Simulation summary

ordered Zr0.75Hf0.25O2 (Pmmm, no. 47); PBEsol; E_form -3.55 eV/atom
T′-Sm2CuO4 (I4/mmm), on the lattice of Pr2CuO4; PBEsol; density of states N(E) averaged over approximately E_F ± 0.2 eV 1.659 states/eV per atom; spin polarization ratio near the Fermi energy 95.02 %; maximum spin magnetic moment on a single atom 4.973 μ_B [measured: unstrained Sm2CuO4 (layered cuprate, I4/mmm): ordered moment = 0.37 μB (for Sm)]
WSbI (P-6m2, no. 187), at 1.5 gigapascals; rev-vdW-DF2; density of states N(E) averaged over approximately E_F ± 0.2 eV 0.904 states/eV per atom
rocksalt CsI, +3% (001) biaxial strain; PBE+D3(BJ) (remark: without LO-TO splitting); highest Γ-point phonon frequency 67 cm^-1 [measured: unstrained CsI (Pm-3m): highest zone-centre phonon = 63.7 cm⁻¹ (give or take 1.7)]
La2Si3O9 (P63/m, no. 176); MACE-MPA-0+D3(BJ) (machine-learned potential); E_form -3.33 eV/atom
ZrTi2O6 (C222, no. 21); PBE (remark: without LO-TO splitting); highest Γ-point phonon frequency 938 cm^-1
In4Al2P5Sb (Pm, no. 6), uniaxial strain ε = -4.5% along [001]; SCAN; directional harmonic mean hole mass ⟨1/m_h*⟩⁻¹ 0.223 m_e
Ni3Cu3Sn2 (Pm, no. 6); WC; mean atomic volume 13.3 Å³ per atom
ScCo3B2 (P6/mmm); PET-MAD-S 1.6 (machine-learned potential); mean atomic volume 10.0 Å³ per atom [measured: volume = 10.27 Å³/atom (diffraction)]
cubic CaF2, +2% (001) biaxial strain; PBE; mean atomic volume 14.4 Å³ per atom [measured: unstrained CaF2 (Fm-3m): volume = 13.59 Å³/atom (diffraction)]
Na2MgSn (P63/mmc, no. 194), uniaxial strain ε = -1% along [0001]; MACE-MPA-0+D3(BJ) (machine-learned potential) (remark: without LO-TO splitting); highest Γ-point phonon frequency 232 cm^-1
TlBi2 (P6/mmm, no. 191); r2SCAN (remark: doubtful); average band velocity magnitude at E_F 10.67 10⁵ m/s
TiSn2S6, sheet, +1.5% biaxial strain in its plane; PBEsol; ionisation energy 6.48 eV
PbBi2SnO6 (P4/mmm, no. 123); PET-OMat-S (machine-learned potential) (remark: without LO-TO splitting); highest Γ-point phonon frequency 557 cm^-1
LaScO3 (C2/m, no. 12), -1% (100) biaxial strain; PBEsol; average electron effective mass 1.00 m_e
ordered Ta0.25Nb0.75N (C2, no. 5), C2 atomic arrangement with 44% mixed pairs; PET-OMat-S (machine-learned potential); E_form -1.16 eV/atom